[HSE06] Ir1 Ni1 Pt1 Zr1 (Pmmm) (remark: doubtful: the cells may be in different spin or electronic states, so their differences needn't come from the stated change): volume = 15.1 A^3/atom
[PET-OMAD-S (machine-learned potential)] D022 NbAl3 (I4/mmm) (remark: without LO-TO splitting): highest Γ-point phonon frequency = 337 cm^-1
[PBEsol] Be2 Se3 Te1 Zn2 (Pm), +1% biaxial strain parallel to (100): volume = 21.1 A^3/atom
[r²SCAN] Al3 N4 Sc1 (R3m), +1.5% (0001) biaxial strain, out-of-plane dimension fixed: average nearest-neighbor distance ⟨dNN⟩ = 1.924 Å, shortest center-to-vertex distance in the Al coordination polyhedron = 1.896 Å, maximum first-shell Al–neighbour separation r_max = 1.952 Å
[r²SCAN] C2 S1 V4 Zn1 (P-6m2): e-ph resistivity at room temperature (I ∥ ab) = 49.04 uOhm cm, phonon-limited electrical resistivity ρc at room temperature = 55.43 uOhm cm, electron-phonon coupling parameter = 0.498, electron mean free path at room temperature = 2.907 nm
[r²SCAN] Pb3 S4 Sn1 (R-3m), -1.2% biaxial strain parallel to (0001) (remark: without LO-TO splitting): highest Γ-point phonon frequency = 241 cm^-1
[r²SCAN] Au2 K1 P2 (I4/mmm), in the KRh2P2 lattice: average nearest-neighbor distance ⟨dNN⟩ = 2.655 Å, average of the 4 shortest interatomic distances from the Au site = 2.509 Å
[HSE06] Cd2 Ra1 Sb2 (P-3m1), pressure: 2 GPa: volume = 32.4 A^3/atom
[Stillinger-Weber (force field)] Hg1 S4 Te2 Zn5 (R3), +3% [11-20]/[0001] shear strain (remark: without LO-TO splitting): highest Γ-point phonon frequency = 432 cm^-1
[rev-vdW-DF2] As1 Li1 S1 Se1 (Pm): electron band mass = 0.13 m₀
[PBEsol] Cd1 Cl6 Cs2 Sr1 (Fm-3m), +1.6% biaxial strain parallel to (110): lowest zone-center optical phonon frequency (negative if imaginary) = -35.78 cm^-1, mean electronic dielectric constant ε∞ = 2.950, polarization-averaged long-wavelength refractive index = 1.718
[PET-OMat-S+D3(BJ) (machine-learned potential)] Cu1 K1 Mg1 S2 (P2/c), pressure: 4.5 GPa: volume = 19.5 A^3/atom
[r²SCAN] Mo1 Nb1 (Fd-3m): electron-phonon coupling parameter = 0.327, electron mean free path at room temperature = 12.84 nm
[LDA] Ge4 Sn1 (R3m), pressure: 6 GPa: volume = 22.2 A^3/atom
[PBEsol] As1 O1 Y1 Zn1 (P4/nmm), in the YZnPO lattice: computed bandgap = 1.18 eV [expt.: unstrained As1 O1 Y1 Zn1 (P4/nmm): band gap 1.9 eV (optical)]
[PBEsol] Ta2 W3 Zr1 (P4/mmm): volume = 17.1 A^3/atom